Q: What does revPBE give for the BaSrO$_2$(110) surface [No. 123] (film 5.4 angstroms in thickness) (remark: doubtful)?
A: The calculated bandgap energy is 2.89 eV.

Task: estimate the PET-OMAD-S+D3(BJ) (machine-learned potential) result for an isolated sheet of HfZr$_3$S$_{12}$.
Answer: heat of formation -1.36 eV/atom

Q: What does DFT (PBEsol) give for double perovskite Ba$_2$LiReO$_6$?
A: The average volume per atom is 13.2 A^3/atom.

Q: What does SevenNet-l3i5 (machine-learned potential) give for In$_2$Si$_2$O$_7$ [No. 12]?
A: The average volume per atom is 12.4 A^3/atom.
In the lab, In2Si2O7 (C2/m) shows a volume of 11.89 Å³/atom (300 K, diffraction).

Q: What does PBE+D3(BJ) give for a sheet of Ga2TeSe [P3m1] (1 layer) (remark: doubtful)?
A: The electron affinity (EA) is 4.16 eV.

Task: estimate the r2SCAN+rVV10 result for oxygen on the nitrogen site (next to 3 Sb) in SbBN$_2$ [No. 164] (1 in every 16 substituted) (remark: doubtful: it includes the strain energy of another functional's geometry).
Answer: energy of substitution -2.91 eV

Q: What does rev-vdW-DF2 give for an isolated sheet of alpha-GeSe [No. 62] (N = 3 layers)?
A: The electron affinity (EA) is 3.82 eV.
When GeSe (Pnma) is measured, the electron affinity is 4.27 eV (ionisation energy less the band gap).

Task: estimate the PBE0@PBE result for the Ca$_2$Cl$_3$Br(11$\bar{2}$0) surface [No. 187] (film 9.4 angstroms in thickness).
Answer: electron affinity (EA) 1.32 eV

Task: estimate the DFT (PBEsol) result for InAl3C3 [P-6m2].
Answer: DOS within ~0.4 eV of E$_F$ 0.261 states/eV per atom

Q: What does vdW-DF-cx give for silver on the copper site in BaLaCuBO$_5$ [No. 100] (1 in every 4 substituted) (remark: doubtful: it includes the strain energy of another functional's geometry)?
A: The energy of substitution is 1.34 eV.

Q: What does DFT (r2SCAN) give for P substituting for S in Hg2STe [R3m] (1 in 7)?
A: The DOS within ~0.4 eV of E$_F$ is 0.215 states/eV per atom.

Q: What does rVV10 give for WMo$_3$SeTe$_7$ [No. 156]?
A: The heat of formation is -0.17 eV/atom.